Calculated properties

With r2SCAN+rVV10, we obtain for wurtzite HgS (P63mc) a volume of 25.6 A^3/atom. Experimentally, HgS (F-43m) has a volume of 25.05 Å³/atom (diffraction).

With r2SCAN+rVV10, we obtain for Cs₄InI₅ (I4, no. 79) a volume of 53.2 A^3/atom.